First-principles data

We ran DFT-PBEsol on the hafnium nickel phosphide HfNiP [P-6m2] and found that its phonon contribution to the basal-plane electrical resistivity at room temperature is 41.26 micro-ohm cm, its phonon-limited electrical resistivity ρc at room temperature is 42.25 micro-ohm cm, its EPC constant λ is 0.779 and its electron mean free path λ (300 K) is 3.416 nm.
When WMoPt2 [P4/mmm] is calculated with DFT-r2SCAN, the phonon contribution to the basal-plane electrical resistivity at room temperature is 29.38 micro-ohm cm, the phonon-limited electrical resistivity ρc at room temperature is 21.52 micro-ohm cm, the EPC constant λ is 0.563 and the electron mean free path λ (300 K) is 5.225 nm.
We ran DFT-r2SCAN on the titanium indium phosphide Ti₆In₂P [P-62m] and found that its phonon contribution to the basal-plane electrical resistivity at room temperature is 115.5 micro-ohm cm, its phonon-limited electrical resistivity ρc at room temperature is 17.98 micro-ohm cm, its EPC constant λ is 0.194 and its electron mean free path λ (300 K) is 6.089 nm.
When B1 zirconium nitride (biaxially strained by +3% in the (111) plane) is calculated with DFT-r2SCAN, the phonon contribution to the basal-plane electrical resistivity at room temperature is 17.49 micro-ohm cm, the phonon-limited electrical resistivity ρc at room temperature is 16.57 micro-ohm cm, the EPC constant λ is 0.898 and the electron mean free path λ (300 K) is 4.292 nm. Experiment gives unstrained ZrN (Fm-3m) an electron–phonon coupling constant of 0.67. Experiment gives unstrained ZrN (cubic, Fm-3m) a resistivity of 20 μΩ cm (293 K). Experiment gives unstrained ZrN (fcc, Fm-3m) a resistivity of 21 μΩ cm.
We ran DFT-r2SCAN on TiIrCo₂ intermetallic [P4/mmm] and found that its phonon contribution to the basal-plane electrical resistivity at room temperature is 18.07 micro-ohm cm, its phonon-limited electrical resistivity ρc at room temperature is 13.40 micro-ohm cm, its EPC constant λ is 0.369 and its electron mean free path λ (300 K) is 5.807 nm.
We ran DFT-r2SCAN on Ti3Al [I4/mmm] and found that its phonon contribution to the basal-plane electrical resistivity at room temperature is 37.32 micro-ohm cm, its phonon-limited electrical resistivity ρc at room temperature is 100.6 micro-ohm cm, its EPC constant λ is 0.418 and its electron mean free path λ (300 K) is 3.283 nm. Experiment gives Ti3Al (P63/mmc) a resistivity of 118 μΩ cm (295 K) and a resistivity of 210 μΩ cm.
When SrCu₂Ga intermetallic [R-3m] is calculated with DFT-r2SCAN, the phonon contribution to the basal-plane electrical resistivity at room temperature is 10.13 micro-ohm cm, the phonon-limited electrical resistivity ρc at room temperature is 95.40 micro-ohm cm, the EPC constant λ is 0.452 and the electron mean free path λ (300 K) is 8.573 nm.
When Sc₂Zr₂Au intermetallic [I4/mmm] is calculated with DFT-r2SCAN, the phonon contribution to the basal-plane electrical resistivity at room temperature is 79.98 micro-ohm cm, the phonon-limited electrical resistivity ρc at room temperature is 112.6 micro-ohm cm, the EPC constant λ is 1.362 and the electron mean free path λ (300 K) is 1.843 nm.
When La₂PtAl₃ intermetallic [R-3m] is calculated with DFT-r2SCAN, the phonon contribution to the basal-plane electrical resistivity at room temperature is 33.70 micro-ohm cm, the phonon-limited electrical resistivity ρc at room temperature is 27.89 micro-ohm cm, the EPC constant λ is 0.497 and the electron mean free path λ (300 K) is 5.740 nm.
We ran DFT-PBEsol on ZrAl [P4/mmm] and found that its phonon contribution to the basal-plane electrical resistivity at room temperature is 17.26 micro-ohm cm, its phonon-limited electrical resistivity ρc at room temperature is 28.79 micro-ohm cm, its EPC constant λ is 0.519 and its electron mean free path λ (300 K) is 5.208 nm. Experiment gives ZrAl (Cmcm) a resistivity of 105 μΩ cm (293 K).
When the hafnium vanadium aluminum carbide HfV₃Al₂C₂ [P3m1] is calculated with DFT-r2SCAN, the phonon contribution to the basal-plane electrical resistivity at room temperature is 24.94 micro-ohm cm, the phonon-limited electrical resistivity ρc at room temperature is 64.24 micro-ohm cm, the EPC constant λ is 0.317 and the electron mean free path λ (300 K) is 5.620 nm.
When fcc palladium (-1.6% axial strain in the [111] direction) is calculated with DFT-PBEsol, the phonon contribution to the basal-plane electrical resistivity at room temperature is 7.941 micro-ohm cm, the phonon-limited electrical resistivity ρc at room temperature is 7.322 micro-ohm cm, the EPC constant λ is 0.333 and the electron mean free path λ (300 K) is 7.781 nm. As measured, unstrained Pd (Fm-3m) has a resistivity of 10.8 μΩ cm (293 K).
When the strontium cadmium silicide SrCd₂Si₂ [I4/mmm] is calculated with DFT-r2SCAN, the phonon contribution to the basal-plane electrical resistivity at room temperature is 32.75 micro-ohm cm, the phonon-limited electrical resistivity ρc at room temperature is 44.65 micro-ohm cm, the EPC constant λ is 0.367 and the electron mean free path λ (300 K) is 9.422 nm.
When the zirconium vanadium boride ZrV₂B₆ [P6/mmm] (with the lattice vectors of NbV₂B₆) is calculated with DFT-r2SCAN, the phonon contribution to the basal-plane electrical resistivity at room temperature is 9.314 micro-ohm cm, the phonon-limited electrical resistivity ρc at room temperature is 7.573 micro-ohm cm, the EPC constant λ is 0.272 and the electron mean free path λ (300 K) is 11.98 nm.
When Rh2Cu [I4/mmm] is calculated with DFT-PBEsol, the phonon contribution to the basal-plane electrical resistivity at room temperature is 12.80 micro-ohm cm, the phonon-limited electrical resistivity ρc at room temperature is 12.61 micro-ohm cm, the EPC constant λ is 0.430 and the electron mean free path λ (300 K) is 4.830 nm.
When SrAgIn₂ intermetallic [R3m] is calculated with DFT-r2SCAN, the phonon contribution to the basal-plane electrical resistivity at room temperature is 19.29 micro-ohm cm, the phonon-limited electrical resistivity ρc at room temperature is 41.92 micro-ohm cm, the EPC constant λ is 0.492 and the electron mean free path λ (300 K) is 9.100 nm.